First-principles data

When RhSn4 (#227) is calculated with PBE, the volume is 25 Å^3/atom. We ran r²SCAN on ZrTi2Sn (#131) and found that its volume is 20 Å^3/atom. When EuBeP (#187) is calculated with r²SCAN, the volume is 18 Å^3/atom. We ran r²SCAN on MgCoBeH5 (#129) (non-spin-polarized) and found that its volume is 7 Å^3/atom. When Li4OsO5 (I4/m) is calculated with r²SCAN, the volume is 9 Å^3/atom. When Sc2Hf2ZrPt5 (#63) is calculated with r²SCAN, the volume is 19 Å^3/atom. When RbSrCaCl5 (#14) is calculated with r2SCAN+rVV10, the volume is 26 Å^3/atom. When UCu2P2 (#164) is calculated with r²SCAN, the volume is 17 Å^3/atom. When caesium arsenate (#217) is calculated with r²SCAN, the volume is 25 Å^3/atom. Experiment gives Cs3AsO4 (Pnma) a volume of 23.30 Å³/atom (diffraction). We ran PBE on Ba3IrN3 (#176) and found that its volume is 23 Å^3/atom. We ran r2SCAN+rVV10 on strontium diiodide (#227) and found that its volume is 47 Å^3/atom. As measured, SrI2 (Pbca) has a volume of 41.45 Å³/atom (diffraction). When NaAgTe (P-6m2) is calculated with r²SCAN, the volume is 28 Å^3/atom. When Ba2MnZn2As2O2 (#139) is calculated with r²SCAN, the volume is 19 Å^3/atom. When beta-oxovanadium(IV) sulfate (#62) is calculated with r2SCAN+U, the volume is 12 Å^3/atom. Measurements on VO(SO4) (Pnma) find a volume of 11.70 Å³/atom (292 K, diffraction). When PbTaO4 (#9) is calculated with r2SCAN+rVV10, the volume is 13 Å^3/atom. We ran PBE on Ba2AlS3Cl (#11) and found that its volume is 31 Å^3/atom. We ran r2SCAN+U on Ni3Fe3O8 (#166) and found that its volume is 10 Å^3/atom. When uranyl selenite (#11) is calculated with PBE, the volume is 17 Å^3/atom. Experiment gives UO2(SeO3) (P21/m) a volume of 15.22 Å³/atom (diffraction). We ran r²SCAN on ScNiH3 (Cmcm) and found that its volume is 8 Å^3/atom. When MgTe2 (Pnnm) is calculated with r²SCAN, the volume is 31 Å^3/atom. When MgTe2 (Pa-3) is measured, the volume is 28.89 Å³/atom (diffraction). We ran r²SCAN on KCuMgS2 (I-4m2) and found that its volume is 21 Å^3/atom. We ran r2SCAN+U on FeVO3 (#2) and found that its volume is 10 Å^3/atom. We ran r2SCAN+U on NiRhCl6 (#149) and found that its volume is 23 Å^3/atom. When Li2CuGaAs2 (#122) is calculated with r²SCAN, the volume is 17 Å^3/atom. When Sm2CoCrO6 (#11) is calculated with r²SCAN, the volume is 11 Å^3/atom. We ran r2SCAN+U+rVV10 on K3Fe8F24 (#65) and found that its volume is 14 Å^3/atom. We ran r²SCAN on Lu6MnTe2 (P-62m) and found that its volume is 25 Å^3/atom. We ran HSE06 on YZn3N3 (#194) and found that its volume is 12 Å^3/atom. We ran r²SCAN on KRa2NpO6 (#87) and found that its volume is 18 Å^3/atom. When PtAu7In2 (#6) is calculated with r²SCAN, the volume is 18 Å^3/atom. We ran r²SCAN on NaCrVF6 (P42nm) and found that its volume is 12 Å^3/atom. We ran r²SCAN on LaGdCo2O6 (Pmn21) and found that its volume is 11 Å^3/atom.